| Compound | Space group | Case | Method | Remark | Result | lab value |
|---|---|---|---|---|---|---|
| BVSi2 | R3m, No. 160 | at 2 gigapascals | PBE | - | DOS near EF (about ±0.2 eV) 0.447 states/eV per atom; average vF 4.647 10⁵ m/s | - |
| CoNiSi2 | Pmm2, No. 25 | -1.5% [001] uniaxial strain | TPSS | - | DOS near EF (about ±0.2 eV) 0.316 states/eV per atom; average vF 4.470 10⁵ m/s; spin polarization near the Fermi level -23.36 %; maximum atom-resolved spin moment 0.379 Bohr magnetons; strain energy 2.991 meV atom⁻¹; axial stress under uniaxial loading (tensile positive) -5.762 GPa | - |
| In2BAlSbAs3 | Cm, No. 8 | - | MACE-MPA-0 (machine-learned potential) | - | bulk modulus B 54 GPa | - |
| TaAsSi | P3212, No. 153 | - | r2SCAN | - | DOS near EF (about ±0.2 eV) 0.408 states/eV per atom | - |
| In2Ga5P7 | R3m | - | PBEsol | - | theoretical Eg^dir 0.936 eV | - |
| MgGeN2 | R3m, No. 160 | - | LDA | - | bulk modulus B 144 GPa | - |
| NaBr2F | P4/mmm, No. 123 | at 1 gigapascals | r2SCAN+D4 | - | volume per atom 22.5 Å³/atom | - |
| HfSSe | - | free-standing 2D crystal | LDA | doubtful | EA 5.25 eV | - |
| hcp Ni | P63/mmc, No. 194 | (11-20) plane strained biaxially by -1.6% | PBEsol | - | total magnetic moment per atom 0.62 Bohr magnetons per atom | unstrained Ni (Fm-3m): saturation moment per atom = 0.606 μB (at absolute zero) |
| AgCu2Bi | F-43m, No. 216 | - | PBEsol | without LO-TO splitting | highest-frequency Γ mode without LO–TO splitting 120 cm⁻¹ | - |
| Mn2CoNi | Pmmm, No. 47 | - | PET-OMat-S (machine-learned potential) | - | E_f 0.00 eV per atom | - |
| Ba2Si | Fm-3m, No. 225 | (001) plane strained biaxially by +0.75% | PBE | - | volume per atom 43.3 Å³/atom | - |
| SiGe | Cc | -3% biaxial strain in the (010) plane | Tersoff (force field) | - | strain energy 24.10 meV atom⁻¹; average in-plane stress (tensile positive) -6.284 GPa | - |
| rock-salt KCl | Fm-3m, No. 225 | - | r2SCAN | without LO-TO splitting | highest-frequency Γ mode without LO–TO splitting 150 cm⁻¹ | highest zone-centre phonon = 145.4 cm⁻¹ |
| Ca2OF2 | Cmmm, No. 65 | - | r2SCAN | - | electron effective mass m* 0.63 m₀ | - |
| Sr2RuSnO6 | I4/m, No. 87 | +1.6% [001] uniaxial strain | PBE | - | average strain perpendicular to the loading direction -0.542 % | - |